Formula, Symmetry, Case, measured, Method, Remark, Total magnetic moment per atom [μB per atom]
C8H32B6CrO2, P21/c, at 1.5 GPa, -, optB88-vdW, "not the ground state; doubtful: the cells may be in different spin or electronic states, so their differences needn't come from the stated change", 0.08
CdCr2Se4, "Fd-3m, no. 227", constrained to the CdCr2S4 lattice, "unstrained CdCr2Se4 (spinel, Fd-3m): saturation moment per atom = 0.771 μB (4 K)", GGA-PBEsol, -, 0.85
VNbTaO6, "P42nm, no. 102", FM ordering, -, AM05, -, 0.33
Mn5B2, "C2/c, no. 15", -, -, r2SCAN meta-GGA, -, 2.17
SrMnPb, P4/nmm, -, -, HSE06 hybrid DFT, not the ground state, 1.61
MnPt6In, "P4/mmm, no. 123", -, -, WC, -, 0.50
TiZrVTe6, "Cm, no. 8", "+1.6% (001) biaxial strain, out-of-plane dimension fixed", -, r²SCAN+rVV10, -, 0.20
MgCo2O3, "Cmmm, no. 65", -, -, r2SCAN meta-GGA, -, 0.80
Fe4Al3Ge, "P4/mmm, no. 123", -, -, DFT-LDA, -, 0.15
Ca2IrGaO6, "C2/m, no. 12", -, -, GGA-PBEsol, -, 0.16
Mn2AgSnTe4, "I-42m, no. 121", constrained to the Mn2AgSnSe4 lattice, -, v2-sregTM, -, 0.00
MnCu4Al5, "P4/mmm, no. 123", -, -, DFT-LDA, -, 0.09
Mg6Co2Ag, P-3m1, -, -, GGA-PBEsol, -, 0.09
ScCr2AlO6, "R3, no. 146", -, -, LDA+U, -, 0.60
Co4NiAl3, "P4mm, no. 99", -, -, GGA-PBEsol, -, 0.61
FeAl, Pm-3m, +1.5% shear strain between [001] and [110], -, MN15-L, -, 1.10
HfMn2Ni9, I4/mmm, I4/mmm order with 67% unlike pairs, -, r2SCAN meta-GGA, -, 0.92
FeMo, "P4/nmm, no. 129", -, -, TM, not the ground state, 1.13
Cs2CuMnI5Cl, Fmm2, spins parallel, -, HSE06 hybrid DFT, -, 0.40
Hf2SnV2S10, "P-3m1, no. 164", constrained to the Hf2SnV2Se10 lattice, -, r²SCAN+rVV10, -, 0.13
orthorhombic SrRuO3, -, -, "saturation moment per atom = 0.28 μB (orthorhombic distorted perovskite (GdFeO3 type), high-field magnetization)", vdW-DF-cx, -, 0.37
TiAu2, I4/mmm, +3.6% shear strain between [100] and [001], -, r2SCAN meta-GGA, -, 0.18
TiMnIrRu, "P42/mmc, no. 131", -, -, MS1, -, 1.01
TiVO3, R3c, -, -, HSE06 hybrid DFT, -, 0.00